According to SCAN, ordered EuS0.5Te0.5 [P4/mmm] has a theoretical band gap of 0.00 eV. At the r²SCAN level, a two-dimensional crystal of ordered Mo0.5W0.5Te2 shows a theoretical band gap of 1.29 eV. According to HSE06@PBE, HfGeSi4N8 [Pm] (+2.25% uniaxial deformation along [010], cell otherwise fixed) has a theoretical band gap of 4.02 eV. According to PBE, KYGa2Sb2 [Pmm2] (under an applied pressure of 4.5 GPa) has a theoretical band gap of 0.00 eV. According to HSE06@PBE, CsRbSr2Cl6 [Amm2] (+0.5% biaxial strain in the (001) plane) has a theoretical band gap of 6.61 eV. According to r²SCAN, AlBN2 [P3m1] ((0001) biaxial strain, ε = -1.5%) has a theoretical band gap of 4.01 eV. At the HSE06@PBE level, ordered Ga1.5Al0.5O3 [Cm] shows a theoretical band gap of 4.49 eV. Experimentally, Ga1.5Al0.5O3 (alloy, monoclinic beta, C2/m) has a band gap of 5.15 eV (film, XPS energy loss onset). At the PBEsol level, Ba2YTaF12 [C222] shows a theoretical band gap of 4.79 eV. According to LAK, FeRhGe [P-62m] has a theoretical band gap of 0.00 eV. According to HSE06@PBE, AlB3N3P [Cm] (+3% biaxial strain in the (001) plane, other dimensions held) has a theoretical band gap of 1.92 eV. At the PBE0@PBE level, Ge3N4 (trigermanium tetranitride) [I-43d] shows a theoretical band gap of 3.70 eV. According to GW (G0W0 from LDA), h-boron nitride has a theoretical band gap of 4.94 eV. In experiments on BN (P63/mmc), the band gap is 6.4 eV (hexagonal, approximate). According to HSE06, ordered Ge1.5Si1.5N4 [Imm2] has a theoretical band gap of 3.33 eV. At the LDA level, TaWSn2S8 [Pmm2] shows a theoretical band gap of 0.00 eV. At the PBEsol level, Li2PdSe2 [Immm] shows a theoretical band gap of 0.29 eV. At the PBE level, theta-aluminum(III) oxide (uniaxial strain ∥ [010]: -0.5%) shows a theoretical band gap of 4.49 eV. Measurements on unstrained Al2O3 (θ, C2/m) find a band gap of 7.4 eV. At the GW (G0W0 from PBE) level, HfSiC2 [P3m1] shows a theoretical band gap of 1.28 eV. According to PBEsol, ordered Sc0.5In0.5N [I4_1/amd] has a theoretical band gap of 1.53 eV. According to PBEsol, ZnSiO3 [R32] (-3% uniaxial strain along [0001], other dimensions held) has a theoretical band gap of 3.40 eV. According to PBEsol, CsRbMnHgF6 [P4_2/mmc] (remark: doubtful) has a theoretical band gap of 0.00 eV. According to PBE, Au2MnGeS4 [I-42m] has a theoretical band gap of 0.00 eV. At the HSE06@PBE level, HfWO5 [Pmn2_1] (-3.6% uniaxial deformation along [100], cell otherwise fixed) shows a theoretical band gap of 2.65 eV. At the PBE0 level, inverse Heusler Mn2CoAl (remark: doubtful: the step to a band edge, which was taken from another method's bands, may not hold here) shows a theoretical band gap of 0.59 eV. At the HSE06@PBE level, ordered Ga0.75Al0.25As [Cm] shows a theoretical band gap of 1.51 eV. In experiments on Ga0.75Al0.25As (alloy, F-43m), the band gap is 1.81 eV (film, 300 K, direct, reflectivity). At the HSEsol level, a two-dimensional crystal of BiCl3 (bismuth(III) chloride) shows a theoretical band gap of 4.31 eV. According to B3LYP, ordered BiOBr0.5I0.5 [P4mm] has a theoretical band gap of 2.81 eV. Experimentally, BiOBr0.5I0.5 (alloy, P4/nmm) has a band gap of 1.81 eV (diffuse-reflectance absorption edge). According to LDA, Tl2NiZrTe4 [I-42m] has a theoretical band gap of 0.00 eV. At the HSE06@PBE level, a sheet of Ca2ZnCl6 shows a theoretical band gap of 5.71 eV. At the GW (G0W0 from PBE) level, In2AlAs3 [P3m1] shows a theoretical band gap of 0.77 eV. At the PBE0@PBE level, vacancy-ordered double perovskite Cs2SnCl6 [Fm-3m] (+2% biaxial strain in the (001) plane) shows a theoretical band gap of 4.72 eV. As measured, unstrained Cs2SnCl6 (vacancy-ordered double perovskite, Fm-3m) has a band gap of 3.9 eV. At the HSE06 level, NaCrSe2 [R-3m] ((0001) biaxial strain, ε = +3%) shows a theoretical band gap of 1.35 eV. At the PBE0@PBE level, CaCN2 (calcium carbodiimide) [R-3m] ((0001) biaxial strain, ε = +1%) shows a theoretical band gap of 5.51 eV.